Benchmark for Pt3Bi2S2 (I213)

### Volume
| source | value | notes |
|---|---|---|
| PBE | 22.46 Å³/atom | calculated |
| r²SCAN | 21.9 Å³/atom | calculated |
| HSEsol | 20.98 Å³/atom | calculated |
| r2SCAN+rVV10 | 21.53 Å³/atom | calculated |
| PBEsol | 21.31 Å³/atom | calculated |
| r2SCANh | 21.69 Å³/atom | calculated |
| expt. | 21.25 Å³/atom | diffraction |

### Lattice constant a
| source | value | notes |
|---|---|---|
| PBE | 8.561 Å | calculated |
| expt. | 8.411 Å | diffraction |